{"formula": "Ni1 O3 Sn1", "sg": "#148", "xc": "a Pourbaix diagram (r2SCAN+U, with tabulated energies of ions and oxides)", "largest share of its atoms other than O and H that dissolve or leave as gas at pH 0 from 1.23 to 1.8 V [%]": 50, "volume of the solids with oxygen that it turns into where it is least stable at pH 0 from 1.23 to 1.8 V, over its own": 0.7, "largest driving force to decompose in water at pH 0 from 1.23 to 1.8 V [eV per atom]": 0.27}
{"formula": "MnTaO4", "sg": "P2/c", "xc": "a Pourbaix diagram (r2SCAN+U, with tabulated energies of ions and oxides)", "largest share of its atoms other than O and H that dissolve or leave as gas at pH 0 from 1.23 to 1.8 V [%]": 50, "volume of the solids with oxygen that it turns into where it is least stable at pH 0 from 1.23 to 1.8 V, over its own": 0.6, "largest driving force to decompose in water at pH 0 from 1.23 to 1.8 V [eV per atom]": 0.24}
{"formula": "BaNi4O8", "sg": "R-3m", "xc": "a Pourbaix diagram (r2SCAN+U, with tabulated energies of ions and oxides)", "largest share of its atoms other than O and H that dissolve or leave as gas at pH 0 from 1.23 to 1.8 V [%]": 100, "volume of the solids with oxygen that it turns into where it is least stable at pH 0 from 1.23 to 1.8 V, over its own": 0.0, "largest driving force to decompose in water at pH 0 from 1.23 to 1.8 V [eV per atom]": 0.47}